Relaxed structures from a DFT study of Ag on Mo's site in MoTe2 (P63/mmc)

They can include metastable forms and reference structures, such as a clean host or a free molecule. Learned potentials proposed many of the starting structures, and made any amorphous part.

A periodic cell (AgMo37Te76, charge +3), relaxed in r2SCAN+rVV10 with forces of up to 0.10 eV/Å left:
114
Lattice="-12.3977 -9.2029 0 -14.1688 6.1353 0 -7.0844 0 -14.1809" pbc="T T T"
Te -15.938 -5.161 -12.457
Te -28.274 -2.13 -12.492
Te -10.694 -2.138 -12.467
Te -21.257 -2.026 -12.498
Te -17.714 -2.034 -12.528
Te -12.477 0.928 -12.502
Te -21.268 4.018 -12.47
Te -17.688 4.028 -12.482
Te -26.566 -5.172 -12.422
Te -23.002 -5.193 -12.418
Te -19.45 -4.972 -12.4
Te -24.788 -2.118 -12.443
Te -14.189 -2.121 -12.418
Te -26.57 0.947 -12.435
Te -8.987 0.873 -12.368
Te -23.034 0.963 -12.432
Te -19.488 0.982 -12.413
Te -15.949 0.965 -12.424
Te -17.66 -8.238 -12.269
Mo -15.75 -7.197 -10.639
Ag -19.673 -7.078 -10.637
Mo -14.181 -4.179 -10.636
Mo -28.362 -4.136 -10.636
Mo -24.781 -4.149 -10.635
Mo -21.298 -3.973 -10.641
Mo -17.576 -3.955 -10.638
Mo -8.911 -1.255 -10.634
Mo -26.556 -1.109 -10.635
Mo -23.015 -1.094 -10.638
Mo -19.469 -1.108 -10.64
Mo -15.997 -1.107 -10.637
Mo -12.413 -1.06 -10.634
Mo -10.802 1.919 -10.635
Mo -24.813 1.985 -10.636
Mo -21.28 2.015 -10.636
Mo -17.702 2.027 -10.636
Mo -14.148 1.969 -10.637
Mo -19.465 4.899 -10.633
Te -17.669 -8.239 -9.008
Te -22.997 -5.189 -8.856
Te -19.453 -4.97 -8.882
Te -14.193 -2.121 -8.853
Te -8.991 0.873 -8.897
Te -19.487 0.978 -8.862
Te -14.168 4.03 -8.851
Te -15.939 -5.162 -8.818
Te -12.402 -5.187 -8.836
Te -28.279 -2.13 -8.78
Te -24.785 -2.119 -8.83
Te -10.693 -2.138 -8.802
Te -21.257 -2.024 -8.783
Te -12.478 0.928 -8.767
Te -23.034 0.961 -8.841
Te -15.949 0.964 -8.85
Te -21.267 4.015 -8.8
Te -17.687 4.024 -8.791
Te -17.719 -2.034 -8.75
Te -19.48 -7.156 -5.351
Te -15.941 -7.162 -5.343
Te -12.394 -7.159 -5.34
Te -24.795 -4.089 -5.337
Te -21.254 -4.086 -5.341
Te -17.709 -4.091 -5.344
Te -14.166 -4.089 -5.341
Te -10.624 -4.097 -5.335
Te -23.027 -1.022 -5.332
Te -19.484 -1.019 -5.338
Te -15.938 -1.021 -5.341
Te -12.4 -1.026 -5.337
Te -8.859 -1.019 -5.345
Te -5.311 -1.016 -5.344
Te -21.256 2.04 -5.344
Te -17.711 2.043 -5.341
Te -10.627 2.047 -5.347
Te -14.171 2.053 -5.338
Te -15.934 5.111 -5.335
Mo -19.479 -5.115 -3.55
Mo -7.087 -2.047 -3.553
Mo -8.853 1.029 -3.551
Mo -14.165 -8.177 -3.546
Mo -23.024 -5.112 -3.544
Mo -15.938 -5.112 -3.549
Mo -12.399 -5.117 -3.542
Mo -8.852 -5.113 -3.537
Mo -24.798 -2.045 -3.539
Mo -21.254 -2.043 -3.541
Mo -17.709 -2.046 -3.549
Mo -14.172 -2.046 -3.543
Mo -10.624 -2.045 -3.546
Mo -19.484 1.029 -3.544
Mo -15.939 1.023 -3.545
Mo -12.399 1.027 -3.548
Mo -5.317 1.026 -3.547
Mo -17.71 4.092 -3.546
Mo -14.165 4.093 -3.537
Te -15.94 -7.158 -1.751
Te -21.248 -4.094 -1.754
Te -17.708 -4.093 -1.752
Te -19.477 -1.02 -1.752
Te -12.397 -1.02 -1.754
Te -8.851 -1.019 -1.757
Te -5.318 -1.024 -1.758
Te -17.71 2.046 -1.75
Te -10.627 2.041 -1.753
Te -7.087 2.047 -1.751
Te -12.399 -7.158 -1.741
Te -24.79 -4.086 -1.74
Te -14.169 -4.091 -1.747
Te -10.627 -4.091 -1.747
Te -7.083 -4.085 -1.745
Te -23.028 -1.029 -1.74
Te -15.943 -1.022 -1.749
Te -14.167 2.044 -1.746
Te -15.942 5.118 -1.747

A periodic cell (AgMo17Te36, charge +3), relaxed in r2SCAN+rVV10:
54
Lattice="10.6266 0 0 5.3133 9.2029 0 0 0 14.1809" pbc="T T T"
Te 8.923 7.206 1.597
Te 5.32 0.988 1.671
Te 7.07 4.097 1.748
Te 5.309 7.146 1.749
Te 12.366 7.191 1.678
Te 1.897 0.841 1.801
Te 3.502 4.072 1.827
Te 10.533 4.3 1.804
Te 8.869 1.025 1.944
Mo 3.657 1.942 3.571
Mo 6.917 2.078 3.567
Ag 10.894 2.21 3.57
Mo 5.354 5.139 3.569
Mo 12.361 5.269 3.569
Mo 8.681 5.35 3.564
Mo 7.197 7.913 3.568
Mo 14.118 8.014 3.573
Mo 10.629 8.191 3.567
Te 8.869 1.029 5.196
Te 1.892 0.846 5.325
Te 3.504 4.073 5.312
Te 10.529 4.303 5.341
Te 7.076 4.094 5.385
Te 5.312 7.142 5.392
Te 5.325 0.988 5.462
Te 8.925 7.2 5.534
Te 12.362 7.188 5.463
Te 3.538 2.052 8.847
Te 7.087 2.054 8.845
Te 10.624 2.051 8.835
Te 5.306 5.113 8.838
Te 12.397 5.117 8.846
Te 14.171 8.19 8.841
Te 8.845 5.114 8.856
Te 7.076 8.185 8.855
Te 10.63 8.194 8.863
Mo 1.764 1.04 10.641
Mo 5.321 1.045 10.64
Mo 8.863 1.037 10.639
Mo 3.547 4.103 10.639
Mo 7.074 4.098 10.644
Mo 10.629 4.091 10.636
Mo 5.307 7.158 10.634
Mo 8.854 7.168 10.639
Mo 12.412 7.168 10.638
Te 3.538 2.055 12.433
Te 7.088 2.053 12.439
Te 10.623 2.053 12.442
Te 5.304 5.117 12.441
Te 8.849 5.115 12.424
Te 12.395 5.117 12.431
Te 7.074 8.183 12.423
Te 10.632 8.188 12.417
Te 14.171 8.188 12.433

A periodic cell (AgMo37Te76, charge +3), relaxed in r2SCAN+rVV10 with forces of up to 0.11 eV/Å left:
114
Lattice="-12.3977 -9.2029 0 -14.1688 6.1353 0 -7.0844 0 -14.1809" pbc="T T T"
Te -23.078 -5.071 -12.468
Te -28.283 -2.067 -12.471
Te -10.689 -2.053 -12.49
Te -21.272 -1.965 -12.472
Te -17.722 -1.966 -12.484
Te -12.443 1.017 -12.482
Te -21.269 4.095 -12.467
Te -17.671 4.061 -12.483
Te -17.565 -8.302 -12.413
Te -26.579 -5.122 -12.405
Te -15.99 -5.119 -12.402
Te -19.554 -4.921 -12.405
Te -24.813 -2.027 -12.425
Te -14.182 -2.035 -12.406
Te -26.591 1.038 -12.435
Te -23.062 1.046 -12.423
Te -15.957 1.025 -12.429
Te -19.513 1.054 -12.405
Te -8.874 1.046 -12.192
Mo -15.819 -7.219 -10.629
Ag -19.146 -6.962 -10.632
Mo -28.37 -4.082 -10.626
Mo -24.797 -4.074 -10.626
Mo -14.185 -4.093 -10.631
Mo -21.43 -3.943 -10.628
Mo -17.741 -3.926 -10.63
Mo -8.931 -1.204 -10.631
Mo -26.582 -1.007 -10.628
Mo -23.032 -1.003 -10.629
Mo -19.482 -1.023 -10.629
Mo -15.981 -1.017 -10.627
Mo -12.373 -0.986 -10.626
Mo -14.172 2.007 -10.626
Mo -24.834 2.089 -10.629
Mo -21.303 2.099 -10.629
Mo -17.711 2.076 -10.627
Mo -10.834 2.139 -10.622
Mo -19.44 4.925 -10.626
Te -8.875 1.051 -9.069
Te -17.574 -8.299 -8.853
Te -15.988 -5.115 -8.857
Te -19.554 -4.923 -8.855
Te -19.514 1.053 -8.853
Te -23.075 -5.067 -8.784
Te -12.422 -5.096 -8.823
Te -28.285 -2.064 -8.784
Te -10.687 -2.052 -8.766
Te -24.812 -2.024 -8.832
Te -21.272 -1.965 -8.785
Te -17.725 -1.968 -8.774
Te -14.182 -2.038 -8.849
Te -23.061 1.047 -8.836
Te -15.957 1.024 -8.825
Te -12.448 1.016 -8.768
Te -21.272 4.093 -8.79
Te -17.67 4.058 -8.768
Te -14.181 4.082 -8.847
Te -19.478 -7.161 -5.339
Te -15.938 -7.159 -5.33
Te -12.394 -7.16 -5.33
Te -24.803 -4.088 -5.323
Te -21.254 -4.088 -5.333
Te -17.71 -4.09 -5.339
Te -14.171 -4.092 -5.331
Te -10.628 -4.099 -5.325
Te -23.03 -1.023 -5.326
Te -19.486 -1.016 -5.327
Te -15.94 -1.02 -5.334
Te -12.4 -1.024 -5.332
Te -8.854 -1.012 -5.335
Te -5.309 -1.026 -5.322
Te -21.26 2.041 -5.334
Te -17.713 2.046 -5.324
Te -10.613 2.039 -5.343
Te -14.174 2.053 -5.33
Te -15.941 5.112 -5.324
Mo -14.164 -8.177 -3.535
Mo -23.022 -5.12 -3.543
Mo -19.479 -5.118 -3.543
Mo -15.943 -5.112 -3.536
Mo -12.401 -5.12 -3.532
Mo -8.853 -5.115 -3.53
Mo -7.092 -2.05 -3.537
Mo -24.797 -2.04 -3.525
Mo -21.256 -2.045 -3.535
Mo -17.71 -2.045 -3.54
Mo -14.173 -2.043 -3.537
Mo -10.625 -2.041 -3.543
Mo -19.49 1.031 -3.531
Mo -15.939 1.02 -3.534
Mo -12.395 1.028 -3.545
Mo -8.85 1.028 -3.535
Mo -5.315 1.026 -3.533
Mo -17.706 4.092 -3.523
Mo -14.175 4.091 -3.526
Te -15.933 -7.158 -1.739
Te -12.399 -7.158 -1.728
Te -24.788 -4.097 -1.741
Te -21.25 -4.097 -1.748
Te -17.716 -4.09 -1.744
Te -14.173 -4.088 -1.742
Te -10.629 -4.086 -1.74
Te -7.09 -4.088 -1.73
Te -23.021 -1.025 -1.729
Te -19.481 -1.023 -1.744
Te -15.944 -1.025 -1.739
Te -12.397 -1.018 -1.75
Te -8.856 -1.021 -1.744
Te -5.321 -1.025 -1.742
Te -17.71 2.039 -1.737
Te -14.165 2.041 -1.739
Te -10.628 2.042 -1.743
Te -7.083 2.05 -1.738
Te -15.94 5.127 -1.73

A periodic cell (AgMo37Te76, charge -2, atomic moments summing to 0.9 μB), relaxed in r2SCAN+rVV10:
114
Lattice="-12.3977 -9.2029 0 -14.1688 6.1353 0 -7.0844 0 -14.1809" pbc="T T T"
Te -17.476 -8.291 -12.521
Te -28.229 -2.103 -12.502
Te -10.713 -2.105 -12.476
Te -17.717 -1.975 -12.468
Te -9.06 0.928 -12.514
Te -12.442 0.979 -12.49
Te -17.62 4.045 -12.487
Te -26.508 -5.135 -12.411
Te -22.969 -5.099 -12.392
Te -16.018 -5.123 -12.356
Te -14.206 -2.069 -12.412
Te -24.752 -2.039 -12.411
Te -21.236 -1.993 -12.427
Te -26.595 0.996 -12.43
Te -15.925 1.021 -12.431
Te -23.035 1.05 -12.436
Te -19.474 1.052 -12.414
Te -21.253 4.099 -12.44
Te -19.469 -5.121 -12.247
Ag -19.458 -7.826 -10.799
Mo -8.974 -1.133 -10.676
Mo -19.356 4.995 -10.678
Mo -15.724 -7.255 -10.646
Mo -28.299 -4.1 -10.638
Mo -24.756 -4.085 -10.618
Mo -14.171 -4.115 -10.622
Mo -21.282 -3.955 -10.578
Mo -17.739 -3.885 -10.591
Mo -26.552 -1.046 -10.626
Mo -23.001 -0.96 -10.625
Mo -19.451 -0.989 -10.616
Mo -15.965 -0.995 -10.625
Mo -12.42 -1.027 -10.635
Mo -24.837 2.032 -10.632
Mo -14.147 2.002 -10.628
Mo -10.804 2.032 -10.633
Mo -21.267 2.073 -10.645
Mo -17.667 2.068 -10.632
Te -17.619 -8.197 -8.922
Te -15.999 -5.146 -8.888
Te -8.928 1.027 -8.933
Te -19.481 1.075 -8.851
Te -21.251 4.132 -8.892
Te -22.998 -5.117 -8.826
Te -12.415 -5.136 -8.824
Te -28.248 -2.104 -8.769
Te -14.196 -2.064 -8.843
Te -10.677 -2.069 -8.815
Te -24.754 -2.032 -8.835
Te -21.247 -1.951 -8.788
Te -17.703 -1.944 -8.755
Te -15.93 1.034 -8.823
Te -12.439 0.976 -8.778
Te -23.028 1.07 -8.831
Te -17.656 4.08 -8.809
Te -14.131 4.069 -8.847
Te -19.47 -4.926 -8.735
Te -19.479 -7.156 -5.352
Te -21.255 -4.084 -5.356
Te -17.703 -4.086 -5.355
Te -15.935 -7.157 -5.341
Te -12.396 -7.157 -5.329
Te -24.796 -4.088 -5.339
Te -14.168 -4.09 -5.341
Te -10.634 -4.091 -5.335
Te -23.03 -1.02 -5.336
Te -19.483 -1.018 -5.344
Te -15.932 -1.021 -5.336
Te -12.398 -1.028 -5.337
Te -8.857 -1.025 -5.346
Te -5.313 -1.023 -5.345
Te -21.26 2.044 -5.344
Te -17.713 2.044 -5.34
Te -14.169 2.048 -5.34
Te -10.624 2.042 -5.348
Te -15.937 5.111 -5.336
Mo -19.477 -5.103 -3.56
Mo -8.852 1.022 -3.552
Mo -14.169 -8.182 -3.537
Mo -23.021 -5.113 -3.547
Mo -15.937 -5.106 -3.543
Mo -12.401 -5.11 -3.534
Mo -8.861 -5.109 -3.54
Mo -14.168 -2.05 -3.538
Mo -24.793 -2.047 -3.534
Mo -21.253 -2.043 -3.547
Mo -17.709 -2.045 -3.548
Mo -10.626 -2.045 -3.539
Mo -7.086 -2.046 -3.547
Mo -19.487 1.025 -3.544
Mo -15.939 1.025 -3.541
Mo -12.398 1.022 -3.546
Mo -5.314 1.023 -3.549
Mo -17.713 4.09 -3.544
Mo -14.167 4.088 -3.54
Te -15.944 -7.152 -1.75
Te -21.246 -4.092 -1.755
Te -19.479 -1.022 -1.751
Te -5.317 -1.021 -1.75
Te -10.622 2.041 -1.754
Te -7.083 2.053 -1.758
Te -12.398 -7.158 -1.735
Te -24.79 -4.098 -1.743
Te -17.712 -4.088 -1.749
Te -14.167 -4.092 -1.73
Te -10.632 -4.089 -1.731
Te -7.089 -4.089 -1.744
Te -23.019 -1.021 -1.743
Te -15.942 -1.023 -1.744
Te -12.398 -1.021 -1.743
Te -8.85 -1.02 -1.749
Te -17.715 2.044 -1.748
Te -14.166 2.043 -1.741
Te -15.942 5.109 -1.742

A periodic cell (AgMo37Te76, charge -2, atomic moments summing to 1 μB), relaxed in r2SCAN+rVV10 with forces of up to 0.11 eV/Å left:
114
Lattice="-12.3977 -9.2029 0 -14.1688 6.1353 0 -7.0844 0 -14.1809" pbc="T T T"
Te -17.496 -8.269 -12.488
Te -28.212 -2.111 -12.508
Te -10.71 -2.098 -12.475
Te -17.722 -1.97 -12.477
Te -9.064 0.932 -12.516
Te -12.458 0.973 -12.503
Te -17.62 4.049 -12.482
Te -26.506 -5.14 -12.413
Te -22.958 -5.106 -12.379
Te -14.208 -2.072 -12.413
Te -24.745 -2.043 -12.414
Te -21.232 -1.982 -12.442
Te -26.592 0.995 -12.431
Te -23.035 1.048 -12.436
Te -15.928 1.02 -12.427
Te -19.475 1.054 -12.414
Te -21.255 4.098 -12.436
Te -19.474 -5.097 -12.271
Te -16.022 -5.128 -12.348
Ag -19.469 -7.792 -10.783
Mo -8.973 -1.138 -10.665
Mo -19.363 5.005 -10.677
Mo -15.707 -7.273 -10.648
Mo -28.292 -4.102 -10.637
Mo -24.761 -4.086 -10.62
Mo -14.168 -4.113 -10.624
Mo -21.263 -3.923 -10.583
Mo -17.74 -3.863 -10.591
Mo -26.545 -1.049 -10.627
Mo -22.995 -0.966 -10.626
Mo -19.459 -0.986 -10.616
Mo -15.967 -1.004 -10.625
Mo -12.423 -1.025 -10.637
Mo -24.835 2.031 -10.634
Mo -14.143 1.998 -10.627
Mo -10.819 2.001 -10.641
Mo -21.266 2.07 -10.644
Mo -17.672 2.071 -10.632
Te -17.612 -8.19 -8.914
Te -16.004 -5.15 -8.897
Te -8.94 1.012 -8.938
Te -21.249 4.127 -8.887
Te -22.983 -5.126 -8.85
Te -12.413 -5.139 -8.826
Te -28.236 -2.109 -8.765
Te -14.196 -2.068 -8.842
Te -10.685 -2.077 -8.814
Te -24.749 -2.037 -8.835
Te -21.245 -1.942 -8.778
Te -15.932 1.032 -8.827
Te -12.447 0.969 -8.77
Te -23.028 1.066 -8.832
Te -19.481 1.078 -8.848
Te -17.657 4.086 -8.811
Te -14.126 4.064 -8.844
Te -19.477 -4.921 -8.74
Te -17.707 -1.937 -8.745
Te -19.479 -7.156 -5.353
Te -21.255 -4.084 -5.357
Te -17.701 -4.086 -5.355
Te -10.625 2.043 -5.35
Te -15.935 -7.157 -5.34
Te -12.396 -7.157 -5.328
Te -24.795 -4.088 -5.341
Te -14.168 -4.091 -5.34
Te -10.634 -4.092 -5.334
Te -23.031 -1.021 -5.335
Te -19.482 -1.018 -5.343
Te -15.932 -1.022 -5.335
Te -12.399 -1.03 -5.335
Te -8.858 -1.025 -5.348
Te -5.313 -1.023 -5.345
Te -21.26 2.044 -5.344
Te -17.712 2.044 -5.34
Te -14.169 2.048 -5.34
Te -15.937 5.111 -5.336
Mo -19.477 -5.103 -3.561
Mo -8.853 1.022 -3.554
Mo -14.169 -8.183 -3.536
Mo -23.02 -5.113 -3.548
Mo -15.936 -5.106 -3.542
Mo -12.401 -5.109 -3.532
Mo -8.861 -5.11 -3.54
Mo -14.168 -2.051 -3.536
Mo -24.794 -2.048 -3.534
Mo -21.253 -2.044 -3.547
Mo -17.709 -2.045 -3.547
Mo -10.625 -2.046 -3.54
Mo -7.087 -2.047 -3.549
Mo -19.488 1.026 -3.544
Mo -15.938 1.025 -3.541
Mo -12.398 1.023 -3.548
Mo -5.314 1.023 -3.549
Mo -17.712 4.09 -3.544
Mo -14.167 4.088 -3.541
Te -21.246 -4.093 -1.756
Te -19.479 -1.022 -1.751
Te -8.85 -1.019 -1.75
Te -5.318 -1.022 -1.751
Te -10.622 2.041 -1.756
Te -7.084 2.053 -1.76
Te -15.945 -7.154 -1.748
Te -12.398 -7.159 -1.734
Te -24.79 -4.099 -1.745
Te -17.711 -4.089 -1.748
Te -14.167 -4.092 -1.728
Te -10.631 -4.089 -1.73
Te -7.09 -4.089 -1.744
Te -23.019 -1.022 -1.742
Te -15.942 -1.023 -1.744
Te -12.397 -1.02 -1.744
Te -17.715 2.044 -1.748
Te -14.166 2.043 -1.742
Te -15.942 5.108 -1.741

A periodic cell (AgMo37Te76, atomic moments summing to 2.5 μB), relaxed in r2SCAN+rVV10:
114
Lattice="-12.3977 -9.2029 0 -14.1688 6.1353 0 -7.0844 0 -14.1809" pbc="T T T"
Te -28.249 -2.121 -12.495
Te -10.703 -2.103 -12.459
Te -21.254 -2.003 -12.479
Te -17.733 -1.995 -12.507
Te -12.481 0.955 -12.491
Te -17.669 4.046 -12.477
Te -17.595 -8.235 -12.353
Te -26.559 -5.159 -12.423
Te -23.029 -5.151 -12.415
Te -15.972 -5.164 -12.389
Te -19.482 -5.017 -12.401
Te -24.773 -2.077 -12.434
Te -14.207 -2.087 -12.424
Te -9.003 0.934 -12.412
Te -26.585 0.976 -12.432
Te -23.044 1.015 -12.432
Te -19.5 1.025 -12.42
Te -15.96 0.995 -12.43
Te -21.269 4.091 -12.424
Mo -15.731 -7.265 -10.635
Ag -19.724 -7.056 -10.635
Mo -28.333 -4.119 -10.636
Mo -24.793 -4.113 -10.637
Mo -14.174 -4.126 -10.634
Mo -21.319 -3.964 -10.637
Mo -17.692 -3.919 -10.637
Mo -26.55 -1.081 -10.636
Mo -15.992 -1.058 -10.634
Mo -8.958 -1.145 -10.633
Mo -23.007 -1.029 -10.636
Mo -19.479 -1.04 -10.635
Mo -12.434 -1.045 -10.634
Mo -24.829 2.013 -10.634
Mo -21.282 2.043 -10.634
Mo -17.711 2.039 -10.634
Mo -14.174 1.981 -10.635
Mo -10.818 1.972 -10.636
Mo -19.402 4.972 -10.635
Te -17.596 -8.235 -8.919
Te -23.029 -5.151 -8.859
Te -15.974 -5.164 -8.88
Te -19.483 -5.016 -8.872
Te -9.003 0.935 -8.857
Te -12.414 -5.162 -8.837
Te -28.247 -2.122 -8.776
Te -24.771 -2.077 -8.839
Te -14.206 -2.086 -8.844
Te -10.703 -2.104 -8.808
Te -21.255 -2.005 -8.793
Te -17.734 -1.998 -8.763
Te -23.042 1.013 -8.837
Te -19.5 1.023 -8.849
Te -15.958 0.995 -8.839
Te -12.479 0.956 -8.778
Te -17.668 4.045 -8.793
Te -14.16 4.045 -8.85
Te -21.267 4.091 -8.845
Te -19.479 -7.159 -5.35
Te -15.937 -7.159 -5.345
Te -12.394 -7.158 -5.335
Te -24.796 -4.087 -5.339
Te -21.255 -4.088 -5.342
Te -17.709 -4.091 -5.345
Te -14.169 -4.09 -5.341
Te -10.627 -4.094 -5.337
Te -23.026 -1.022 -5.336
Te -19.483 -1.019 -5.339
Te -15.936 -1.02 -5.338
Te -12.399 -1.026 -5.338
Te -8.858 -1.022 -5.346
Te -5.31 -1.021 -5.346
Te -21.255 2.043 -5.342
Te -17.711 2.045 -5.34
Te -10.628 2.048 -5.346
Te -14.171 2.052 -5.338
Te -15.937 5.111 -5.335
Mo -19.479 -5.113 -3.55
Mo -8.855 1.025 -3.552
Mo -14.168 -8.178 -3.542
Mo -23.026 -5.111 -3.544
Mo -15.939 -5.112 -3.546
Mo -12.399 -5.112 -3.541
Mo -8.855 -5.113 -3.54
Mo -24.793 -2.045 -3.537
Mo -21.253 -2.043 -3.542
Mo -17.709 -2.045 -3.547
Mo -14.17 -2.046 -3.542
Mo -10.626 -2.045 -3.544
Mo -7.084 -2.045 -3.55
Mo -19.482 1.026 -3.543
Mo -15.939 1.026 -3.542
Mo -12.398 1.026 -3.547
Mo -5.313 1.024 -3.548
Mo -17.711 4.091 -3.544
Mo -14.165 4.094 -3.538
Te -21.249 -4.094 -1.752
Te -12.397 -1.019 -1.751
Te -8.852 -1.019 -1.754
Te -5.316 -1.023 -1.752
Te -10.625 2.044 -1.752
Te -7.085 2.046 -1.754
Te -15.942 -7.156 -1.748
Te -12.396 -7.158 -1.741
Te -24.791 -4.089 -1.738
Te -17.711 -4.092 -1.749
Te -14.17 -4.092 -1.745
Te -10.627 -4.09 -1.745
Te -7.084 -4.088 -1.746
Te -23.022 -1.024 -1.739
Te -19.477 -1.021 -1.749
Te -15.941 -1.022 -1.747
Te -17.711 2.046 -1.746
Te -14.166 2.046 -1.744
Te -15.942 5.115 -1.744

A periodic cell (AgMo37Te76, charge +2, atomic moments summing to 0.9 μB), relaxed in r2SCAN+rVV10:
114
Lattice="-12.3977 -9.2029 0 -14.1688 6.1353 0 -7.0844 0 -14.1809" pbc="T T T"
Te -28.271 -2.09 -12.494
Te -10.687 -2.085 -12.493
Te -21.244 -1.974 -12.489
Te -17.706 -1.984 -12.496
Te -12.443 0.982 -12.508
Te -17.648 4.057 -12.504
Te -17.601 -8.257 -12.351
Te -26.55 -5.127 -12.419
Te -23.015 -5.114 -12.43
Te -15.933 -5.121 -12.428
Te -19.475 -4.981 -12.371
Te -14.171 -2.055 -12.415
Te -24.778 -2.045 -12.439
Te -26.563 1.003 -12.436
Te -23.031 1.025 -12.435
Te -19.473 1.031 -12.417
Te -15.931 1.019 -12.429
Te -21.25 4.075 -12.436
Te -8.951 0.951 -12.338
Mo -15.75 -7.186 -10.637
Ag -19.461 -7.125 -10.639
Mo -28.353 -4.097 -10.638
Mo -24.779 -4.08 -10.639
Mo -14.156 -4.113 -10.636
Mo -21.316 -3.929 -10.639
Mo -17.633 -3.933 -10.637
Mo -8.953 -1.196 -10.637
Mo -26.559 -1.048 -10.637
Mo -23.007 -1.017 -10.638
Mo -19.465 -1.04 -10.636
Mo -15.967 -1.027 -10.635
Mo -12.379 -1.006 -10.636
Mo -24.81 2.048 -10.636
Mo -21.265 2.043 -10.636
Mo -14.137 2.007 -10.636
Mo -10.812 2.023 -10.639
Mo -17.686 2.076 -10.635
Mo -19.377 4.943 -10.638
Te -17.602 -8.255 -8.926
Te -19.478 -4.982 -8.905
Te -14.171 -2.055 -8.855
Te -19.473 1.029 -8.854
Te -8.951 0.952 -8.94
Te -14.152 4.078 -8.857
Te -23.016 -5.115 -8.848
Te -15.933 -5.122 -8.846
Te -12.393 -5.134 -8.836
Te -28.27 -2.09 -8.782
Te -10.687 -2.085 -8.78
Te -24.778 -2.047 -8.837
Te -21.246 -1.976 -8.786
Te -17.708 -1.986 -8.775
Te -23.031 1.023 -8.837
Te -15.93 1.02 -8.842
Te -12.44 0.983 -8.766
Te -21.249 4.076 -8.837
Te -17.649 4.059 -8.77
Te -19.478 -7.159 -5.35
Te -15.939 -7.159 -5.343
Te -12.395 -7.157 -5.34
Te -24.795 -4.09 -5.341
Te -21.25 -4.088 -5.345
Te -17.708 -4.09 -5.345
Te -14.168 -4.089 -5.341
Te -10.626 -4.094 -5.336
Te -23.026 -1.021 -5.338
Te -19.482 -1.017 -5.339
Te -15.935 -1.02 -5.339
Te -12.399 -1.026 -5.337
Te -8.856 -1.02 -5.347
Te -5.311 -1.02 -5.342
Te -21.256 2.042 -5.343
Te -17.71 2.045 -5.339
Te -10.621 2.045 -5.348
Te -14.17 2.051 -5.34
Te -15.935 5.112 -5.336
Mo -19.478 -5.115 -3.552
Mo -7.087 -2.047 -3.551
Mo -12.396 1.026 -3.55
Mo -8.85 1.025 -3.55
Mo -14.166 -8.178 -3.545
Mo -23.022 -5.114 -3.549
Mo -15.938 -5.112 -3.546
Mo -12.398 -5.115 -3.542
Mo -8.854 -5.115 -3.541
Mo -24.796 -2.045 -3.543
Mo -21.253 -2.044 -3.545
Mo -17.709 -2.045 -3.548
Mo -14.169 -2.047 -3.541
Mo -10.624 -2.044 -3.545
Mo -19.483 1.027 -3.544
Mo -15.938 1.024 -3.543
Mo -5.313 1.026 -3.546
Mo -17.709 4.092 -3.544
Mo -14.166 4.091 -3.54
Te -21.248 -4.093 -1.757
Te -17.71 -4.09 -1.751
Te -19.48 -1.02 -1.752
Te -12.396 -1.017 -1.753
Te -8.852 -1.02 -1.754
Te -5.317 -1.023 -1.756
Te -10.624 2.043 -1.755
Te -7.084 2.049 -1.751
Te -15.937 -7.157 -1.748
Te -12.396 -7.158 -1.744
Te -24.79 -4.09 -1.747
Te -14.168 -4.091 -1.745
Te -10.627 -4.09 -1.746
Te -7.084 -4.087 -1.747
Te -23.026 -1.026 -1.744
Te -15.942 -1.021 -1.748
Te -17.71 2.046 -1.749
Te -14.165 2.045 -1.747
Te -15.94 5.118 -1.745
